Calculated properties

Rh4CuAl5 (P4/mmm), (110) surface, 8.4 Å film / r²SCAN / mean nearest-neighbour (NN) spacing: 2.521 Å / geometric slab thickness excluding atomic radii: 6.421 Å / closest atom–atom distance: 2.456 Å
orthorhombic magnesium silicon nitride (Pna21, No. 33), substitutional germanium on the nitrogen site (Ge_N) (site 2 of 2), 1 in every 16 substituted / HSE06 / calculated largest gap near EF: 2.010 eV / calculated energy gap between occupied and unoccupied states: 1.313 eV / total spin moment per cell: 1 μB / largest on-site spin moment: 0.235 μB [observed: undoped MgSiN2 (wurtzite-type superstructure, orthorhombic, Pna21): band gap = 5.6 eV (powder, X-ray absorption and emission spectroscopy)]
orthorhombic Au-Ag compound Au2Ag3 (Immm, No. 71) / EAM (force field) / bulk modulus K: 126 GPa
Au2GaSn2 (Cmc21), (110) surface, 8.1 Å film / r²SCAN+rVV10 / DOS within ~0.2 eV of EF: 0.365 states/eV per atom
In2GaBP4 (Pm), As substituting for P (site 4 of 4), 1 in 16 / r²SCAN / substitution energy E_sub: -0.23 eV
Cd2Hg2STe3 (Pmm2) / r²SCAN / unit-cell edge length a: 4.544 Å / lattice parameter b: 4.547 Å / c: 12.68 Å
monoclinic GaIn5P4Sb2 (Pm, No. 6), substitutional lead on the indium site (Pb_In) (site 1 of 5), 1 in every 10 substituted / LDA (remark: doubtful: it includes the strain energy of another functional's geometry) / substitution energy E_sub: 1.23 eV
Ca2Rh3CuSb4 (P-4m2) / TM / DOS within ~0.4 eV of EF: 0.542 states/eV per atom
Ba2OHI (C2/m), (100) surface, 12.2 Å film / HSE06 / geometric slab thickness excluding atomic radii: 10.19 Å / closest atom–atom distance: 2.429 Å
orthorhombic Sr-Pd-Al compound SrPd2Al (Pmmn, No. 59) / vdW-DF / DOS within ~0.2 eV of EF: 0.330 states/eV per atom
cubic W-Mo compound WMo3 (Fm-3m, No. 225) / HISS / calculated energy gap between occupied and unoccupied states: 0.000 eV
orthorhombic Ag-Cu compound AgCu5 (110) (Amm2, No. 38), 5.5 Å thick film / HSE06 (remark: doubtful) / DOS within ~0.2 eV of EF: 0.232 states/eV per atom
tetragonal Sc-Co-Al compound Sc2CoAl8 (P4/mmm, No. 123), substitutional titanium on the scandium site (Ti_Sc), 1 in every 8 substituted / N12 / substitution energy E_sub: 0.33 eV
scheelite strontium tungstate (I41/a, No. 88), substitutional iridium on the tungsten site (Ir_W), 1 in every 4 substituted / PBEsol (remark: doubtful: it relaxed to a cell whose proportions differ from the given one's by over 8%) / total spin moment per cell: 1 μB / largest on-site spin moment: 0.434 μB
orthorhombic BaH4O3 (Pmc21, No. 26), neutral native oxygen interstitial (O_i), 32-atom supercell, elemental reference states / PBEsol / formation energy: 0.84 eV
In6P5As (Pm), Te substituting for P (site 2 of 5), 1 in 10 / PBEsol (remark: doubtful) / substitution energy E_sub: 0.59 eV